Calculated properties

DFT-PBEsol gives NbVInC (P-3m1, trigonal) an E_form of -0.46 eV per atom. DFT (r2SCAN) predicts that a neutral missing rhodium atom (v(Rh)) in RuRh2 (I4/mmm, tetragonal) (calculated in a cell of 27 atoms) has a DOS within ~0.4 eV of EF of 1.096 states/eV per atom. DFT (r2SCAN) predicts that the (100) surface plane of Zn6S5Se (C2, monoclinic) (slab thickness = 11.5 Å) has an electron affinity χ of 3.46 eV. TPSS gives a neutral Nb-on-Ta antisite (next to 4 Au, 4 Nb and 6 Ta) in Ta3Nb2Au (P4/mmm) (24-atom cell) a DOS within ~0.4 eV of EF of 0.981 states/eV per atom. DFT (LDA) predicts that tellurium replacing arsenic (Te(As)) (4-fold site) in Ca2AgCu4As3 (C222, orthorhombic) (1 out of 9) has a DOS within ~0.4 eV of EF of 0.301 states/eV per atom. DFT (r2SCAN) gives the (110) surface of NaLi2Sb (Fm-3m) (12.0 Å film) an ionization potential (IP) of 3.87 eV. PET-OMAD-S (machine-learned potential) gives Nb2Ru3In (P4/mmm, tetragonal) an elastic stiffness constant C44 of 81.74 GPa, an isotropic Poisson ratio (VRH) of 0.349, a longitudinal sound speed in the polycrystalline material of 5.271 km s⁻¹, a S-wave velocity of the polycrystalline material of 2.539 km s⁻¹ and a Debye temperature ΘD from the average sound velocity of 339.3 K. hybrid DFT (HSE06) predicts that scheelite-type SmVO4 has a magnetic moment per atom of 0.83 μB/atom. optPBE-vdW gives Te substituting for I in ICl (Cmcm) (1 in 16) (remark: doubtful) a computed maximum gap around the Fermi energy of 0.412 eV. hybrid DFT (HSE06) gives BaMgO2 (Pnma, orthorhombic) (remark: doubtful: it includes the strain energy of another functional's geometry) an E_form of -2.61 eV per atom. DFT (r2SCAN) predicts that the (001) surface plane of Cu3ZnAl2 (Imma, orthorhombic) (slab thickness = 18.8 Å) has a DOS within ~0.2 eV of EF of 0.207 states/eV per atom. r²SCAN+D3(BJ) gives the (100) surface plane of Cs2IrFCl5 (I4mm, tetragonal) (slab thickness = 7.1 Å) a specific surface energy of 0.18 J m⁻². PET-MAD-S 1.6+D3(BJ) (machine-learned potential) predicts that TiSe2 (Fd-3m, cubic) has a V/N of 21.5 Å3/atom. Experiment gives TiSe2 (P-3m1) a volume of 21.60 Å³/atom (diffraction). rev-vdW-DF2 gives bismuth replacing sulfur (Bi(S)) in cinnabar (HgS) (1 out of 12) (remark: doubtful) a total magnetization of the cell of 0.110 μB and a largest local magnetic moment (spin contribution) of 0.030 μB. BEEF-vdW predicts that Co2V2O7 (C2/m, monoclinic) has a largest local magnetic moment (spin contribution) of 2.588 μB. DFT-PBEsol predicts that the (101) surface plane of FeRh3Al2 (P4/mmm, tetragonal) (slab thickness = 11.2 Å) has a specific surface energy of 2.68 J m⁻². DFT (r2SCAN) predicts that a neutral Sb vacancy (site 1 of 2) in In7PAs4Sb2 (R3m) (42-atom cell) has a mean outward relaxation of the nearest neighbours around the defect of -0.401 Å and a displacement d_max of the most displaced host atom of 0.651 Å. r²SCAN+D3(BJ) gives a neutral missing sulfur atom (v(S)) (site 7 of 7) in Ta2Mo2S7Te (P3m1, trigonal) (calculated in a cell of 36 atoms) a mean outward relaxation of the nearest neighbours around the defect of 0.182 Å and a displacement d_max of the most displaced host atom of 0.454 Å. r²SCAN+rVV10 gives Ru4NiGe5 (C2/m) a DOS within ~0.4 eV of EF of 0.519 states/eV per atom. SevenNet-l3i5 (machine-learned potential) predicts that IrBi2 (C2/m, monoclinic) has a V/N of 26.4 Å3/atom. DFT-PBEsol predicts that neutral sulfur on the selenium site (S(Se)) in Pb2Sn2S3Se (P4mm, tetragonal) (pure-element reservoirs, 32-atom supercell) has an energy of formation of -0.05 eV. DFT-PBEsol predicts that the (10-11) surface plane of Au4InGa2 (R-3m, rhombohedral) (slab thickness = 3.6 Å) has a specific surface energy of 0.66 J m⁻². HSE12s predicts that a neutral missing aluminum atom (v(Al)) (next to 2 Al, 4 As and 2 Sb) in ordered AlAs0.5Sb0.5 (Cm, monoclinic) (calculated in a cell of 32 atoms) has a DOS within ~0.4 eV of EF of 0.305 states/eV per atom. DFT-PBEsol gives Ga substituting for Au in Au3Cu2Zn3 (P-62m) (1 in 9) (remark: doubtful: the k-mesh, or the interpolation on it, may be too coarse) an energy of substitution of 0.19 eV. r²SCAN+SOC predicts that a neutral missing silver atom (v(Ag)) (next to 4 Ag and 8 Pt) in Pt5Ag3 (Cmmm, orthorhombic) (Pt-rich environment, 32 atoms per supercell) (remark: doubtful: it includes the strain energy of another functional's geometry) has an energy of formation of 1.01 eV. hybrid DFT (HSE06) predicts that tantalum replacing zirconium (Ta(Zr)) in ZrNbW4 (F-43m, cubic) (1 out of 4) has a DOS within ~0.4 eV of EF of 0.444 states/eV per atom. MS0 predicts that HfSc3Zn2Al6 (R3m, rhombohedral) (remark: doubtful: it includes the strain energy of another functional's geometry) has an E_form of -0.47 eV per atom. hybrid DFT (HSE06) predicts that the (100) surface of Co2NiAl5 (I4mm) (4.0 Å film) has a computed band-gap energy of 0.00 eV. DFT (r2SCAN) gives sodium replacing zirconium (Na(Zr)) (14-fold site) in Zr3Pt5 (P4/mmm, tetragonal) (1 out of 12) an a-axis length of 3.487 Å, a lattice parameter c of 11.68 Å, an average distance from the dopant site to its 14 nearest neighbors of 3.108 Å and a lattice volume change on a per-atom basis of -0.210 %. hybrid DFT (HSE06) predicts that the (010) surface plane of Ni5Si (Cmmm, orthorhombic) (slab thickness = 15.3 Å) has a DOS within ~0.2 eV of EF of 0.302 states/eV per atom, an electron spin polarization in an energy window around EF of -15.72 % and a largest local magnetic moment (spin contribution) of 0.783 μB. DFT (r2SCAN) gives a neutral O interstitial in Y6IrO12 (R-3) (38-atom cell) a total magnetization of the cell of 6 μB and a largest local magnetic moment (spin contribution) of 1.385 μB. MACE-MPA-0 (machine-learned potential) predicts that aluminum replacing magnesium (Al(Mg)) in MgYCu (Pbcm, orthorhombic) (1 out of 8) has an energy of substitution of -0.70 eV.